Relaxed structures from a DFT study of interstitial Pt in C (Fd-3m)

They can include metastable forms and reference structures, such as a clean host or a free molecule. Learned potentials proposed many of the starting structures, and made any amorphous part.

A periodic cell (C128Pt, charge +4), relaxed in r2SCAN with forces of up to 0.38 eV/Å left:
129
Lattice="7.1195 -7.1195 0 7.1195 0 7.1195 0 -7.1195 7.1195" pbc="T T T"
C 4.896 -4.015 1.337
C 1.355 -0.444 1.346
C 6.705 -5.802 1.356
C 3.122 -2.203 1.358
C 7.578 -8.451 2.229
C 5.794 -6.684 2.233
C 4.012 -4.901 2.229
C 2.239 -3.11 2.237
C 6.68 -7.565 3.115
C 4.9 -5.791 3.115
C 8.419 -5.783 3.096
C 3.127 -4.008 3.115
C 6.666 -4.01 3.105
C 1.356 -2.214 3.117
C 4.913 -2.25 3.103
C 3.083 -0.443 3.118
C 7.606 -10.22 3.997
C 9.349 -8.461 4.016
C 5.793 -8.448 3.996
C 4.013 -6.679 4.001
C 7.549 -6.677 4.002
C 2.245 -4.899 4.003
C 5.782 -4.898 4
C 4.014 -3.125 4.001
C 6.706 -9.324 4.878
C 4.9 -7.566 4.889
C 8.42 -7.583 4.896
C 3.129 -5.79 4.89
C 6.659 -5.786 4.894
C 1.365 -4.002 4.888
C 4.897 -4.01 4.892
C 8.365 -3.947 4.88
C 3.119 -2.239 4.891
C 6.686 -2.236 4.896
C 4.931 -0.579 4.862
C 9.728 -5.586 5.093
C 7.616 -12.008 5.792
C 5.814 -10.214 5.78
C 9.358 -10.239 5.783
C 4.012 -8.452 5.779
C 7.56 -8.467 5.783
C 11.123 -8.484 5.776
C 2.245 -6.678 5.781
C 5.781 -6.68 5.782
C 9.214 -6.724 5.831
C 4.012 -4.899 5.781
C 7.519 -4.884 5.796
C 5.782 -3.119 5.782
C 10.34 -4.721 5.95
C 6.695 -11.137 6.663
C 8.462 -9.353 6.667
C 4.896 -9.344 6.664
C 3.127 -7.565 6.671
C 6.666 -7.575 6.67
C 10.237 -7.57 6.671
C 1.365 -5.792 6.678
C 4.898 -5.788 6.669
C 8.366 -5.798 6.733
C 3.125 -4.01 6.669
C 6.658 -3.999 6.681
C 4.902 -2.236 6.677
C 8.442 -2.201 6.687
C 6.763 -0.519 6.71
C 12.217 -5.971 6.891
C 10.098 -3.829 6.854
C 5.792 -8.472 7.547
C 7.606 -13.803 7.58
C 5.815 -12.019 7.586
C 9.358 -12.016 7.559
C 4.017 -10.204 7.596
C 7.576 -10.242 7.557
C 11.129 -10.239 7.56
C 9.35 -8.464 7.56
C 12.92 -8.478 7.575
C 2.239 -8.444 7.57
C 4.014 -6.679 7.554
C 7.536 -6.696 7.58
C 11.14 -6.711 7.603
C 5.782 -4.898 7.561
C 9.271 -4.919 7.646
C 7.561 -3.113 7.567
C 8.461 -11.133 8.446
C 6.682 -9.356 8.443
C 10.243 -9.35 8.448
C 4.913 -7.577 8.43
C 8.462 -7.573 8.45
C 3.118 -5.789 8.441
C 6.686 -5.784 8.444
C 4.901 -4.003 8.443
C 12.03 -7.598 8.48
C 10.244 -5.79 8.471
C 8.441 -3.994 8.48
C 6.688 -2.226 8.455
C 9.349 -13.784 9.338
C 7.56 -12.017 9.332
C 11.122 -12.023 9.315
C 5.793 -10.252 9.327
C 9.349 -10.239 9.334
C 12.919 -10.225 9.322
C 4.049 -8.477 9.323
C 7.586 -8.47 9.328
C 11.132 -8.461 9.338
C 5.848 -6.706 9.286
C 9.357 -6.688 9.344
C 7.593 -4.898 9.328
C 4.931 -5.816 10.101
C 10.236 -11.128 10.229
C 8.462 -9.349 10.226
C 12.029 -9.32 10.202
C 6.709 -7.581 10.218
C 10.248 -7.57 10.229
C 8.483 -5.789 10.225
C 6.762 -3.971 10.162
C 4.187 -6.93 10.868
C 13.067 -11.919 11.022
C 9.214 -11.969 11.073
C 7.537 -10.219 11.102
C 11.139 -10.197 11.088
C 5.848 -8.514 11.093
C 9.357 -8.455 11.112
C 7.61 -6.69 11.11
C 12.216 -10.909 11.827
C 10.244 -9.329 12.009
C 8.483 -7.575 12.011
C 6.798 -5.787 12.015
Pt 11.63 -12.693 12.229
C 9.271 -10.155 12.878
C 7.594 -8.473 12.9
C 13.07 -13.896 12.999

A periodic cell (C128Pt, charge +2), relaxed in r2SCAN with forces of up to 0.40 eV/Å left:
129
Lattice="7.1195 -7.1195 0 7.1195 0 7.1195 0 -7.1195 7.1195" pbc="T T T"
C 6.687 -5.786 1.349
C 4.9 -4.012 1.342
C 3.12 -2.234 1.331
C 1.353 -0.431 1.353
C 7.573 -8.442 2.234
C 5.788 -6.671 2.232
C 4.007 -4.9 2.231
C 2.23 -3.119 2.231
C 6.679 -7.555 3.12
C 4.899 -5.785 3.12
C 8.453 -5.78 3.137
C 3.119 -4.016 3.118
C 6.683 -4.014 3.119
C 4.919 -2.287 3.1
C 1.327 -2.239 3.122
C 3.05 -0.616 3.067
C 7.586 -10.213 4.004
C 9.295 -8.53 4.023
C 5.789 -8.437 4.007
C 4.007 -6.67 4.008
C 7.559 -6.672 4.013
C 2.23 -4.9 4.008
C 5.788 -4.899 4.009
C 4.007 -3.146 4.009
C 3.996 -0.284 3.988
C 6.686 -9.325 4.894
C 4.899 -7.554 4.898
C 8.435 -7.573 4.899
C 3.12 -5.785 4.899
C 6.673 -5.781 4.902
C 1.341 -4.012 4.898
C 4.901 -4.017 4.901
C 8.401 -3.94 4.905
C 3.097 -2.288 4.919
C 6.706 -2.253 4.9
C 4.939 -0.747 4.949
C 9.88 -5.578 5.108
C 7.582 -12.015 5.795
C 9.334 -10.263 5.798
C 5.801 -10.199 5.799
C 11.114 -8.565 5.848
C 7.561 -8.454 5.791
C 4.007 -8.437 5.79
C 2.231 -6.671 5.79
C 5.786 -6.67 5.788
C 9.272 -6.681 5.828
C 4.007 -4.899 5.789
C 7.545 -4.878 5.795
C 5.789 -3.126 5.792
C 6.677 -11.13 6.676
C 8.454 -9.351 6.679
C 4.896 -9.326 6.684
C 3.121 -7.555 6.68
C 6.676 -7.561 6.676
C 10.236 -7.569 6.682
C 1.347 -5.786 6.686
C 4.902 -5.781 6.673
C 8.416 -5.773 6.714
C 3.119 -4.015 6.683
C 6.677 -3.995 6.676
C 4.898 -2.257 6.708
C 8.455 -2.199 6.686
C 6.701 -0.455 6.7
C 12.008 -5.794 6.756
C 10.19 -3.921 6.755
C 5.794 -4.877 7.545
C 7.58 -13.792 7.582
C 5.795 -12.017 7.586
C 9.349 -12.018 7.575
C 4.008 -10.212 7.588
C 7.566 -10.238 7.569
C 11.127 -10.222 7.56
C 5.79 -8.456 7.562
C 9.34 -8.454 7.568
C 12.907 -8.452 7.574
C 2.233 -8.441 7.575
C 4.012 -6.672 7.562
C 7.565 -6.671 7.565
C 11.116 -6.684 7.591
C 9.326 -4.881 7.596
C 7.568 -3.1 7.567
C 4.901 -7.57 8.437
C 6.715 -5.772 8.415
C 4.906 -3.942 8.4
C 8.46 -11.125 8.461
C 6.679 -9.35 8.455
C 10.238 -9.333 8.454
C 8.456 -7.561 8.457
C 12.019 -7.563 8.465
C 3.137 -5.78 8.455
C 10.23 -5.784 8.469
C 8.462 -3.992 8.46
C 6.688 -2.199 8.453
C 11.15 -11.93 9.245
C 5.797 -10.263 9.338
C 9.34 -10.214 9.342
C 12.918 -10.19 9.324
C 4.026 -8.526 9.302
C 7.566 -8.453 9.343
C 11.125 -8.44 9.344
C 5.83 -6.677 9.269
C 9.346 -6.673 9.347
C 7.597 -4.879 9.325
C 9.374 -13.792 9.377
C 7.573 -12.018 9.352
C 5.11 -5.57 9.881
C 10.232 -11.081 10.231
C 8.454 -9.332 10.237
C 12.023 -9.309 10.224
C 6.681 -7.566 10.236
C 10.238 -7.556 10.237
C 8.469 -5.783 10.229
C 6.759 -3.92 10.186
C 13.099 -11.909 11.022
C 7.557 -10.221 11.128
C 11.117 -10.17 11.115
C 5.844 -8.561 11.117
C 9.343 -8.44 11.126
C 7.589 -6.682 11.118
C 9.243 -11.931 11.15
Pt 11.522 -12.923 11.525
C 12.027 -10.962 12.01
C 10.228 -9.309 12.021
C 8.466 -7.562 12.018
C 6.753 -5.791 12.005
C 12.936 -13.85 12.938
C 9.326 -10.191 12.918
C 7.574 -8.452 12.91
C 11.034 -11.918 13.103

A periodic cell (C128Pt), relaxed in r2SCAN with forces of up to 0.70 eV/Å left:
129
Lattice="7.1195 -7.1195 0 7.1195 0 7.1195 0 -7.1195 7.1195" pbc="T T T"
C 3.119 -2.236 1.304
C 1.327 -0.443 1.306
C 6.707 -5.766 1.376
C 4.914 -3.973 1.378
C 7.555 -8.452 2.208
C 5.79 -6.667 2.235
C 4.01 -4.889 2.235
C 2.226 -3.124 2.208
C 2.981 -0.58 2.919
C 6.667 -7.567 3.112
C 4.899 -5.782 3.122
C 8.423 -5.797 3.083
C 3.112 -4.015 3.112
C 6.68 -4.002 3.126
C 1.309 -2.254 3.094
C 4.884 -2.261 3.081
C 7.586 -10.211 3.996
C 9.257 -8.542 3.986
C 5.786 -8.448 4.007
C 10.624 -7.186 4.029
C 4.008 -6.67 4.009
C 7.542 -6.689 4.001
C 2.228 -4.894 4.008
C 5.785 -4.894 4.011
C 3.988 -3.14 4.001
C 9.927 -6.063 4.739
C 4.615 -0.775 4.733
C 6.692 -9.323 4.902
C 4.898 -7.559 4.897
C 8.387 -7.617 4.91
C 3.12 -5.783 4.897
C 6.673 -5.787 4.895
C 1.355 -3.99 4.903
C 4.893 -4.009 4.895
C 8.46 -4.024 4.892
C 3.061 -2.298 4.911
C 6.659 -2.225 4.892
C 7.628 -11.958 5.811
C 9.331 -10.255 5.797
C 5.838 -10.166 5.808
C 7.545 -8.463 5.796
C 11.07 -8.55 5.825
C 4.01 -8.445 5.787
C 2.233 -6.669 5.788
C 5.785 -6.671 5.787
C 9.256 -6.729 5.822
C 4.006 -4.894 5.787
C 7.566 -4.9 5.783
C 5.779 -3.116 5.784
C 6.714 -11.083 6.714
C 4.909 -9.315 6.69
C 8.462 -9.337 6.691
C 3.12 -7.56 6.669
C 6.675 -7.557 6.683
C 10.236 -7.567 6.684
C 1.364 -5.772 6.691
C 4.9 -5.78 6.671
C 8.45 -5.79 6.683
C 3.122 -4.006 6.684
C 6.679 -4.002 6.662
C 10.253 -3.974 6.699
C 4.89 -2.233 6.684
C 8.454 -2.227 6.652
C 6.706 -0.431 6.704
C 12.132 -5.662 6.875
C 2.221 -8.458 7.542
C 5.794 -4.884 7.55
C 7.569 -3.11 7.547
C 7.589 -13.793 7.585
C 9.361 -12.009 7.578
C 4.007 -10.211 7.582
C 7.587 -10.209 7.592
C 11.133 -10.225 7.566
C 5.789 -8.435 7.577
C 9.351 -8.447 7.586
C 12.903 -8.439 7.557
C 4.009 -6.669 7.559
C 7.574 -6.665 7.564
C 11.153 -6.645 7.587
C 9.36 -4.894 7.554
C 5.849 -11.946 7.692
C 4.896 -7.55 8.448
C 3.128 -5.783 8.448
C 6.708 -5.776 8.426
C 4.903 -3.97 8.424
C 8.475 -4.006 8.43
C 6.675 -2.206 8.43
C 8.471 -11.118 8.474
C 6.681 -9.327 8.474
C 10.244 -9.341 8.468
C 8.458 -7.556 8.468
C 12.022 -7.554 8.461
C 10.244 -5.777 8.461
C 9.307 -13.811 9.286
C 11.147 -11.978 9.306
C 12.92 -10.197 9.317
C 3.988 -8.492 9.282
C 11.13 -8.445 9.349
C 9.35 -6.667 9.35
C 5.815 -6.645 9.307
C 7.599 -4.877 9.319
C 7.571 -12.015 9.358
C 5.784 -10.229 9.357
C 9.356 -10.235 9.366
C 7.562 -8.441 9.366
C 5.068 -5.598 10.032
C 8.459 -9.34 10.249
C 12.021 -9.332 10.231
C 10.239 -7.559 10.239
C 8.465 -5.778 10.233
C 6.759 -3.919 10.185
C 10.251 -11.145 10.251
C 6.652 -7.548 10.253
C 13.052 -11.84 11.02
C 9.294 -12.068 11.093
C 7.566 -10.235 11.134
C 11.133 -10.217 11.139
C 5.731 -8.516 11.09
C 9.348 -8.449 11.131
C 7.578 -6.664 11.143
Pt 11.805 -13.147 11.83
C 10.238 -9.336 12.016
C 8.462 -7.562 12.017
C 12.083 -10.982 12.053
C 6.815 -5.722 12.064
C 9.354 -10.241 12.896
C 7.555 -8.445 12.896
C 11.303 -11.811 13.137
C 13.106 -13.613 13.154

A periodic cell (C128Pt, charge -2), relaxed in r2SCAN with forces of up to 0.69 eV/Å left:
129
Lattice="7.1195 -7.1195 0 7.1195 0 7.1195 0 -7.1195 7.1195" pbc="T T T"
C 6.669 -5.789 1.341
C 4.891 -4.011 1.343
C 3.123 -2.233 1.332
C 1.345 -0.444 1.341
C 7.574 -8.454 2.225
C 5.783 -6.681 2.232
C 4 -4.901 2.234
C 2.231 -3.118 2.222
C 6.682 -7.56 3.117
C 4.894 -5.789 3.12
C 8.441 -5.791 3.122
C 3.119 -4.007 3.118
C 6.67 -4.007 3.12
C 1.363 -2.213 3.115
C 4.89 -2.225 3.119
C 3.081 -0.485 3.135
C 7.636 -10.179 3.988
C 9.324 -8.481 4.003
C 5.801 -8.434 4.003
C 4.003 -6.679 4.008
C 7.555 -6.684 4.012
C 2.232 -4.893 4.008
C 5.781 -4.899 4.008
C 4.002 -3.121 4.009
C 10.852 -6.955 4.25
C 6.725 -9.293 4.918
C 4.9 -7.567 4.893
C 8.414 -7.602 4.92
C 3.116 -5.788 4.894
C 6.67 -5.79 4.896
C 1.373 -3.991 4.908
C 4.894 -4.008 4.895
C 8.438 -4.011 4.897
C 3.114 -2.245 4.91
C 6.665 -2.218 4.894
C 4.841 -0.537 4.971
C 10.003 -5.941 5.055
C 7.636 -12.012 5.844
C 9.353 -10.24 5.793
C 4.011 -8.46 5.784
C 7.562 -8.452 5.795
C 11.121 -8.518 5.847
C 2.225 -6.678 5.786
C 5.781 -6.679 5.782
C 4.004 -4.899 5.78
C 7.553 -4.902 5.789
C 5.782 -3.116 5.785
C 5.842 -10.152 5.851
C 9.205 -6.761 5.874
C 10.902 -5.122 6.002
C 6.685 -11.123 6.704
C 8.451 -9.357 6.693
C 4.905 -9.342 6.689
C 3.119 -7.573 6.661
C 6.671 -7.573 6.676
C 10.203 -7.614 6.73
C 1.357 -5.782 6.699
C 4.897 -5.79 6.657
C 8.412 -5.812 6.71
C 3.117 -4.007 6.674
C 6.676 -4.008 6.66
C 10.207 -4.043 6.699
C 4.889 -2.245 6.695
C 8.465 -2.233 6.665
C 6.684 -0.457 6.698
C 11.962 -5.847 6.762
C 11.126 -10.227 7.548
C 3.998 -6.69 7.536
C 5.791 -4.895 7.527
C 7.571 -13.799 7.578
C 5.764 -12.024 7.579
C 9.335 -12.026 7.557
C 4.003 -10.251 7.561
C 7.563 -10.244 7.593
C 2.229 -8.46 7.562
C 5.771 -8.474 7.554
C 9.33 -8.484 7.602
C 12.907 -8.465 7.576
C 7.559 -6.684 7.556
C 11.113 -6.727 7.629
C 9.318 -4.9 7.592
C 7.571 -3.12 7.557
C 4.905 -7.607 8.409
C 3.087 -5.782 8.403
C 6.708 -5.807 8.403
C 4.886 -3.977 8.391
C 6.682 -2.225 8.446
C 8.456 -11.133 8.467
C 10.234 -9.36 8.469
C 6.669 -9.348 8.467
C 8.442 -7.573 8.471
C 12.009 -7.586 8.477
C 10.224 -5.799 8.48
C 8.458 -4.015 8.454
C 11.113 -12.005 9.167
C 5.813 -6.71 9.208
C 12.915 -10.233 9.316
C 4.007 -8.456 9.344
C 11.13 -8.453 9.342
C 7.579 -4.899 9.312
C 9.353 -13.792 9.351
C 7.556 -12.023 9.351
C 5.776 -10.237 9.353
C 9.34 -10.244 9.361
C 7.547 -8.449 9.368
C 9.335 -6.68 9.36
C 4.972 -5.752 9.695
C 6.791 -3.938 10.143
C 10.259 -11.143 10.229
C 8.449 -9.346 10.244
C 12.026 -9.301 10.198
C 10.233 -7.569 10.24
C 6.643 -7.537 10.233
C 8.457 -5.782 10.232
C 7.553 -10.233 11.133
C 11.184 -10.136 11.091
C 9.341 -8.456 11.133
C 5.755 -8.448 11.134
C 7.564 -6.648 11.129
C 9.284 -12.045 11.154
C 13.365 -11.607 11.301
Pt 11.799 -12.482 11.407
C 12.32 -10.783 11.894
C 10.254 -9.342 12.009
C 8.45 -7.561 12.013
C 6.808 -5.713 12.07
C 9.356 -10.253 12.9
C 7.563 -8.456 12.908
C 12.905 -13.812 12.957

A periodic cell (C128Pt, charge -4), relaxed in r2SCAN with forces of up to 0.51 eV/Å left:
129
Lattice="7.1195 -7.1195 0 7.1195 0 7.1195 0 -7.1195 7.1195" pbc="T T T"
C 6.669 -5.79 1.341
C 4.888 -4.012 1.341
C 3.122 -2.232 1.335
C 1.345 -0.447 1.343
C 7.572 -8.456 2.228
C 5.786 -6.683 2.232
C 3.997 -4.899 2.238
C 2.23 -3.117 2.226
C 6.682 -7.562 3.116
C 4.891 -5.788 3.123
C 8.446 -5.79 3.124
C 3.118 -4.011 3.118
C 6.672 -4.008 3.117
C 1.365 -2.218 3.122
C 4.888 -2.224 3.118
C 3.086 -0.49 3.132
C 7.623 -10.196 3.996
C 9.329 -8.488 3.998
C 5.8 -8.432 4.007
C 4.001 -6.68 4.011
C 7.56 -6.684 4.013
C 2.227 -4.896 4.012
C 5.779 -4.9 4.009
C 3.997 -3.121 4.008
C 10.86 -6.961 4.244
C 6.717 -9.285 4.916
C 4.898 -7.566 4.891
C 8.422 -7.594 4.918
C 3.114 -5.789 4.891
C 6.673 -5.792 4.895
C 1.371 -4 4.906
C 4.894 -4.01 4.893
C 8.443 -4.01 4.897
C 3.111 -2.248 4.908
C 6.665 -2.22 4.893
C 4.84 -0.544 4.97
C 10.02 -5.924 5.057
C 7.63 -12.027 5.84
C 9.348 -10.245 5.793
C 5.842 -10.139 5.837
C 4.01 -8.46 5.78
C 11.119 -8.522 5.844
C 7.568 -8.444 5.789
C 2.224 -6.68 5.787
C 5.782 -6.679 5.78
C 4.003 -4.902 5.778
C 7.555 -4.904 5.788
C 5.78 -3.119 5.784
C 9.22 -6.751 5.871
C 10.911 -5.112 6.028
C 6.673 -11.116 6.699
C 8.453 -9.361 6.69
C 4.908 -9.341 6.688
C 3.119 -7.574 6.659
C 6.677 -7.57 6.672
C 10.206 -7.61 6.731
C 1.359 -5.788 6.7
C 4.898 -5.792 6.656
C 8.418 -5.814 6.709
C 3.112 -4.007 6.672
C 6.675 -4.01 6.661
C 10.209 -4.037 6.714
C 4.886 -2.248 6.693
C 8.464 -2.237 6.668
C 6.681 -0.463 6.705
C 11.965 -5.852 6.77
C 11.126 -10.226 7.546
C 4.001 -6.689 7.534
C 7.565 -6.686 7.549
C 5.792 -4.896 7.525
C 7.569 -13.802 7.58
C 5.763 -12.027 7.578
C 9.337 -12.029 7.556
C 4 -10.253 7.559
C 7.561 -10.247 7.585
C 2.228 -8.462 7.562
C 5.768 -8.475 7.552
C 9.328 -8.483 7.598
C 12.906 -8.468 7.577
C 11.115 -6.73 7.633
C 9.318 -4.894 7.599
C 7.571 -3.122 7.56
C 4.907 -7.604 8.409
C 3.092 -5.78 8.405
C 6.71 -5.812 8.402
C 4.882 -3.973 8.386
C 6.68 -2.227 8.449
C 8.451 -11.129 8.462
C 10.232 -9.359 8.465
C 6.669 -9.349 8.463
C 8.443 -7.574 8.47
C 12.007 -7.588 8.479
C 10.221 -5.8 8.485
C 8.455 -4.018 8.459
C 11.119 -12 9.169
C 5.816 -6.701 9.205
C 5.776 -10.238 9.349
C 12.914 -10.237 9.313
C 4.003 -8.454 9.343
C 11.122 -8.449 9.34
C 7.574 -4.897 9.317
C 9.358 -13.793 9.352
C 7.558 -12.02 9.351
C 9.334 -10.245 9.352
C 7.543 -8.449 9.368
C 9.333 -6.682 9.362
C 5.012 -5.71 9.694
C 6.781 -3.939 10.144
C 10.256 -11.137 10.225
C 8.445 -9.345 10.241
C 12.016 -9.299 10.198
C 10.23 -7.572 10.239
C 6.643 -7.541 10.231
C 8.451 -5.781 10.239
C 7.554 -10.235 11.132
C 11.165 -10.138 11.088
C 5.756 -8.451 11.134
C 9.341 -8.457 11.137
C 7.558 -6.652 11.138
C 9.289 -12.042 11.154
C 13.377 -11.576 11.332
Pt 11.795 -12.483 11.425
C 12.337 -10.737 11.859
C 10.249 -9.347 12.002
C 8.449 -7.564 12.011
C 6.803 -5.744 12.074
C 9.355 -10.255 12.901
C 7.563 -8.459 12.908
C 12.902 -13.822 12.961

A periodic cell (C128Pt, charge -3, net moment 1 μB), relaxed in r2SCAN with forces of up to 0.51 eV/Å left:
129
Lattice="7.1195 -7.1195 0 7.1195 0 7.1195 0 -7.1195 7.1195" pbc="T T T"
C 6.67 -5.789 1.342
C 4.89 -4.012 1.342
C 3.124 -2.232 1.333
C 1.346 -0.445 1.343
C 7.573 -8.455 2.227
C 5.784 -6.682 2.232
C 3.999 -4.901 2.236
C 2.23 -3.117 2.224
C 6.681 -7.56 3.117
C 4.893 -5.79 3.121
C 8.444 -5.79 3.123
C 3.118 -4.009 3.119
C 6.671 -4.008 3.119
C 1.363 -2.215 3.118
C 4.89 -2.225 3.118
C 3.086 -0.487 3.133
C 7.628 -10.188 3.99
C 9.327 -8.483 4
C 5.8 -8.434 4.004
C 4.002 -6.68 4.009
C 7.558 -6.684 4.012
C 2.229 -4.895 4.01
C 5.781 -4.9 4.008
C 4 -3.122 4.008
C 10.857 -6.962 4.248
C 6.721 -9.29 4.917
C 4.899 -7.566 4.891
C 8.42 -7.598 4.919
C 3.115 -5.789 4.892
C 6.672 -5.791 4.896
C 1.37 -3.996 4.906
C 4.894 -4.009 4.894
C 8.441 -4.01 4.897
C 3.113 -2.247 4.909
C 6.666 -2.22 4.893
C 4.842 -0.543 4.971
C 10.015 -5.928 5.057
C 7.63 -12.022 5.84
C 9.35 -10.244 5.792
C 5.84 -10.145 5.837
C 4.011 -8.46 5.781
C 11.12 -8.521 5.845
C 7.567 -8.447 5.791
C 2.225 -6.679 5.786
C 5.782 -6.679 5.781
C 4.004 -4.9 5.779
C 7.555 -4.903 5.789
C 5.782 -3.118 5.784
C 9.215 -6.754 5.871
C 10.906 -5.116 6.025
C 6.678 -11.121 6.699
C 8.451 -9.358 6.691
C 4.907 -9.341 6.687
C 3.12 -7.574 6.66
C 6.675 -7.572 6.674
C 10.205 -7.613 6.729
C 1.357 -5.785 6.7
C 4.898 -5.791 6.656
C 8.416 -5.811 6.71
C 3.115 -4.008 6.673
C 6.676 -4.009 6.66
C 10.209 -4.039 6.71
C 4.888 -2.246 6.695
C 8.465 -2.235 6.666
C 6.683 -0.462 6.702
C 11.964 -5.849 6.768
C 11.126 -10.227 7.547
C 4 -6.689 7.535
C 5.792 -4.895 7.526
C 7.57 -13.801 7.579
C 5.764 -12.026 7.579
C 9.336 -12.028 7.557
C 4.002 -10.25 7.561
C 7.56 -10.246 7.586
C 2.23 -8.461 7.562
C 5.77 -8.474 7.552
C 9.329 -8.484 7.599
C 12.907 -8.467 7.577
C 7.562 -6.684 7.553
C 11.115 -6.728 7.632
C 9.317 -4.897 7.597
C 7.571 -3.12 7.559
C 4.908 -7.605 8.409
C 3.091 -5.78 8.406
C 6.709 -5.808 8.403
C 4.885 -3.975 8.388
C 6.681 -2.226 8.448
C 8.453 -11.131 8.463
C 10.233 -9.359 8.467
C 6.669 -9.348 8.464
C 8.442 -7.574 8.47
C 12.008 -7.587 8.478
C 10.223 -5.8 8.483
C 8.455 -4.016 8.458
C 11.117 -12.001 9.169
C 5.814 -6.702 9.208
C 12.913 -10.234 9.315
C 4.007 -8.455 9.343
C 11.126 -8.451 9.34
C 7.575 -4.898 9.316
C 9.356 -13.792 9.352
C 7.558 -12.022 9.351
C 5.777 -10.238 9.351
C 9.335 -10.243 9.355
C 7.544 -8.449 9.367
C 9.333 -6.68 9.362
C 4.993 -5.728 9.697
C 6.784 -3.939 10.147
C 10.256 -11.139 10.226
C 8.447 -9.345 10.241
C 12.018 -9.3 10.197
C 10.231 -7.57 10.239
C 6.643 -7.539 10.231
C 8.453 -5.782 10.237
C 7.554 -10.234 11.132
C 11.169 -10.139 11.088
C 5.756 -8.45 11.133
C 9.341 -8.457 11.135
C 7.561 -6.652 11.134
C 9.288 -12.041 11.153
C 13.369 -11.594 11.32
Pt 11.795 -12.484 11.425
C 12.328 -10.75 11.865
C 10.25 -9.345 12.004
C 8.451 -7.563 12.011
C 6.803 -5.738 12.073
C 9.357 -10.253 12.9
C 7.564 -8.458 12.908
C 12.903 -13.82 12.959

A periodic cell (C128Pt, charge -1, net moment 1 μB), relaxed in r2SCAN with forces of up to 0.74 eV/Å left:
129
Lattice="7.1195 -7.1195 0 7.1195 0 7.1195 0 -7.1195 7.1195" pbc="T T T"
C 6.67 -5.789 1.339
C 4.891 -4.012 1.342
C 3.124 -2.235 1.33
C 1.344 -0.445 1.338
C 7.576 -8.452 2.224
C 5.783 -6.68 2.231
C 4.001 -4.902 2.234
C 2.234 -3.117 2.221
C 6.683 -7.558 3.115
C 4.895 -5.789 3.12
C 8.439 -5.793 3.12
C 3.121 -4.008 3.118
C 6.67 -4.008 3.12
C 1.365 -2.213 3.113
C 4.891 -2.229 3.119
C 3.08 -0.491 3.129
C 7.639 -10.176 3.984
C 9.324 -8.482 4.003
C 5.804 -8.433 4.001
C 4.004 -6.678 4.008
C 7.557 -6.685 4.013
C 2.232 -4.892 4.008
C 5.782 -4.899 4.009
C 4.002 -3.121 4.011
C 10.879 -6.954 4.226
C 6.727 -9.295 4.915
C 4.902 -7.564 4.894
C 8.417 -7.603 4.919
C 3.118 -5.787 4.895
C 6.673 -5.79 4.898
C 1.369 -3.991 4.907
C 4.895 -4.008 4.896
C 8.438 -4.01 4.899
C 3.114 -2.243 4.912
C 6.668 -2.222 4.896
C 4.85 -0.539 4.968
C 9.996 -5.934 5.057
C 7.631 -12.009 5.84
C 5.845 -10.154 5.847
C 9.352 -10.238 5.795
C 4.013 -8.46 5.784
C 7.564 -8.452 5.796
C 11.119 -8.516 5.847
C 2.226 -6.678 5.786
C 5.784 -6.68 5.784
C 4.004 -4.898 5.783
C 7.555 -4.904 5.794
C 5.782 -3.117 5.788
C 9.209 -6.766 5.875
C 10.9 -5.118 6.008
C 6.684 -11.123 6.7
C 8.451 -9.356 6.694
C 4.906 -9.344 6.688
C 3.12 -7.574 6.66
C 6.67 -7.573 6.682
C 10.205 -7.614 6.73
C 1.354 -5.782 6.694
C 4.897 -5.79 6.662
C 8.412 -5.811 6.716
C 3.117 -4.008 6.677
C 6.678 -4.006 6.664
C 10.207 -4.038 6.703
C 4.89 -2.246 6.697
C 8.467 -2.232 6.664
C 6.686 -0.456 6.695
C 11.964 -5.848 6.763
C 3.997 -6.689 7.536
C 5.793 -4.892 7.537
C 7.571 -13.798 7.575
C 5.765 -12.025 7.577
C 9.33 -12.023 7.556
C 4.004 -10.25 7.56
C 7.563 -10.244 7.59
C 11.128 -10.23 7.558
C 2.231 -8.46 7.56
C 5.773 -8.475 7.557
C 9.33 -8.483 7.602
C 12.907 -8.463 7.574
C 7.554 -6.68 7.572
C 11.115 -6.727 7.628
C 9.319 -4.899 7.594
C 7.574 -3.118 7.555
C 4.903 -7.607 8.408
C 3.08 -5.784 8.394
C 6.704 -5.793 8.415
C 4.897 -3.978 8.397
C 6.687 -2.219 8.441
C 8.454 -11.13 8.467
C 10.234 -9.358 8.472
C 6.67 -9.349 8.468
C 8.443 -7.573 8.477
C 12.01 -7.584 8.475
C 10.226 -5.799 8.479
C 8.463 -4.011 8.452
C 11.096 -12.001 9.165
C 5.812 -6.717 9.218
C 9.348 -13.794 9.35
C 7.556 -12.022 9.35
C 12.924 -10.22 9.317
C 4.005 -8.463 9.341
C 11.131 -8.448 9.34
C 7.591 -4.889 9.314
C 5.777 -10.239 9.352
C 9.338 -10.24 9.36
C 7.548 -8.451 9.369
C 9.338 -6.678 9.361
C 4.894 -5.817 9.722
C 6.8 -3.927 10.149
C 10.253 -11.136 10.228
C 8.449 -9.346 10.245
C 12.031 -9.293 10.194
C 10.235 -7.568 10.239
C 6.646 -7.54 10.24
C 8.46 -5.779 10.233
C 7.554 -10.234 11.133
C 11.188 -10.125 11.086
C 5.759 -8.455 11.137
C 9.344 -8.457 11.131
C 7.569 -6.651 11.132
C 9.281 -12.044 11.155
C 13.336 -11.663 11.249
Pt 11.772 -12.452 11.419
C 12.318 -10.77 11.886
C 10.255 -9.34 12.01
C 8.455 -7.564 12.013
C 6.807 -5.722 12.068
C 9.357 -10.253 12.9
C 7.565 -8.456 12.906
C 12.905 -13.812 12.952
